First-principles data

| Formula | Space group | Functional | Theoretical band-gap energy [eV] | lab value |
|---|---|---|---|---|
| GeO2 | I-4m2 | DFT-HSE06 | 5.74 | GeO2 (rutile, P42/mnm): band gap = 4.68 eV (10 K, optical absorption) |